Computed values

According to PBE, Li substituting for Mg in orthorhombic MgSiN2 (space group Pna21) (1 in 8) has a lattice constant a of 5.312 Å, a lattice constant b of 6.497 Å, a lattice constant c of 5.015 Å, a mean distance from the doped site to its 4 nearest neighbours of 2.140 Å and a change in volume per atom of -0.144 %.

At the r2SCAN level, Ge substituting for Al (site 1 of 3) in YAl3O6 (space group R3) (8.33% Ge) shows a lattice constant a of 5.051 Å, a lattice constant c of 13.33 Å, a mean distance from the doped site to its 6 nearest neighbours of 2.068 Å and a change in volume per atom of 2.404 %.

According to PBE, a N substitutional on C (N_{C}) (next to 1 V) in InVC2 (space group P3m1) (N doping level: 6.25%) has a lattice constant a of 3.508 Å, a lattice constant c of 10.49 Å, a mean distance from the doped site to its nearest neighbour of 1.826 Å and a change in volume per atom of -0.443 %.

According to r2SCAN, Zn2SSe (space group P-4m2) has a lattice constant a of 3.911 Å and a lattice constant c of 11.03 Å.

At the rev-vdW-DF2 level, a Sn substitutional on Fe (Sn_{Fe}) in FeOCl (space group P2/c) (1 of 12 replaced) shows a lattice constant a of 3.380 Å, a lattice constant b of 7.836 Å, a lattice constant c of 4.962 Å, a mean distance from the doped site to its 2 nearest neighbours of 2.035 Å and a change in volume per atom of 2.295 %.

According to PBEsol, In2GaAlAs2P2 (space group P1) has a lattice constant a of 4.081 Å, a lattice constant b of 7.075 Å and a lattice constant c of 14.12 Å.

At the r2SCAN level, a Cu substitutional on Zn (Cu_{Zn}) in rutile ZnF2 (space group P4_2/mnm) (1 of 8 replaced) shows a lattice constant a of 4.689 Å, a lattice constant c of 3.152 Å, a mean distance from the doped site to its 6 nearest neighbours of 2.035 Å and a change in volume per atom of -0.306 %.

At the PBEsol level, CdTi2SnO6 (space group R3) shows a lattice constant a of 5.270 Å and a lattice constant c of 15.39 Å.

According to LDA, Mg2ZnO3 (space group P-3m1) (+1.2% biaxial strain in the (0001) plane ({111} of the parent cubic lattice)) has a lattice constant a of 2.998 Å and a lattice constant c of 7.174 Å.

According to r2SCAN, an As substitutional on Se (As_{Se}) in rock-salt PbSe (1 of 16 replaced) has a lattice constant a of 6.156 Å, a mean distance from the doped site to its 6 nearest neighbours of 2.992 Å and a change in volume per atom of -1.250 %.

According to LDA, Mo2N (space group R-3m) has a lattice constant a of 2.858 Å, a lattice constant c of 14.69 Å, a density of 9.870 g/cm³, a mean distance to the nearest neighbour of 2.115 Å and a shortest distance between two atoms of 2.115 Å. In the lab, Mo2N (cubic, Fm-3m) shows a density of 9.46 g/cm³ (298 K).

At the PBE level, monoclinic Sr2ZnWO6 shows a lattice constant a of 5.684 Å, a lattice constant b of 5.688 Å, a lattice constant c of 9.822 Å, a density of 6.669 g/cm³, a mean distance to the nearest neighbour of 2.079 Å and a β of the conventional cell of 125.3 °. In the lab, it shows a = 5.632 Å (powder XRD, on the paper's own axes).

At the PBEsol level, a Si substitutional on As (Si_{As}) (site 1 of 2) in Ga3As2Sb (space group P3m1) (1 of 8 replaced) shows a lattice constant a of 4.104 Å, a lattice constant c of 10.15 Å, a mean distance from the doped site to its 4 nearest neighbours of 2.407 Å and a change in volume per atom of -0.831 %.

At the PBEsol level, cotunnite-type CaF2 shows a lattice constant a of 5.908 Å, a lattice constant b of 3.564 Å, a lattice constant c of 6.959 Å, a density of 3.538 g/cm³, a mean distance to the nearest neighbour of 2.303 Å and a shortest distance between two atoms of 2.287 Å. Experiment gives it a = 6.018, b = 3.614, c = 7.023 Å (single crystal, single-crystal X-ray diffraction, on the paper's own axes). Experiment gives CaF2 (cubic, Fm-3m) a density of 3.18 g/cm³ (293 K).

At the PBE level, In2PN (space group P-4m2) shows a lattice constant a of 3.896 Å and a lattice constant c of 5.491 Å.

At the PBEsol level, a Sb substitutional on Se (Sb_{Se}) in PdSeS (space group Pca2_1) (1 of 8 replaced) shows a lattice constant a of 5.737 Å, a lattice constant b of 6.842 Å, a lattice constant c of 5.799 Å, a mean distance from the doped site to its 3 nearest neighbours of 2.548 Å and a change in volume per atom of -5.387 %.

According to PBEsol, Mg4CdO5 (space group Immm) has a lattice constant a of 3.040 Å, a lattice constant b of 4.359 Å, a lattice constant c of 15.39 Å, a density of 4.717 g/cm³, a mean distance to the nearest neighbour of 2.102 Å and a mean distance from Cd to its 6 nearest neighbours of 2.270 Å.

According to r2SCAN, In6Al12CN17 (space group Cm) has a lattice constant a of 12.06 Å, a lattice constant b of 9.648 Å and a lattice constant c of 7.778 Å.

According to PBEsol, Ga4C3 (space group R-3m) has a lattice constant a of 3.366 Å, a lattice constant c of 26.22 Å, a density of 6.098 g/cm³, a mean distance to the nearest neighbour of 2.005 Å and a shortest distance between two atoms of 1.971 Å.

At the r2SCAN level, a Bi substitutional on Sn (Bi_{Sn}) in SnGeO4 (space group I-4m2) (1 of 5 replaced) shows a lattice constant a of 3.897 Å, a lattice constant c of 9.814 Å, a mean distance from the doped site to its 6 nearest neighbours of 2.166 Å and a change in volume per atom of 3.067 %.

According to PBEsol, MoSn3O8 (space group Cmmm) has a lattice constant a of 6.690 Å, a lattice constant b of 6.690 Å and a lattice constant c of 6.459 Å.

According to r²SCAN+D3(BJ), As2S3 (space group C2/m) has a lattice constant a of 13.38 Å, a lattice constant b of 3.552 Å and a lattice constant c of 9.185 Å.

At the PBE level, half-Heusler VCoSn (space group F-43m) shows a lattice constant a of 5.806 Å, a density of 7.758 g/cm³, a mean distance to the nearest neighbour of 2.514 Å and a mean distance from Sn to its 4 nearest neighbours of 2.514 Å.

According to PBE, Li2PNbS6 (space group R3) has a lattice constant a of 6.320 Å, a lattice constant c of 19.38 Å, a density of 2.454 g/cm³, a mean distance to the nearest neighbour of 2.182 Å and a mean distance from Li to its 3 nearest neighbours of 2.443 Å.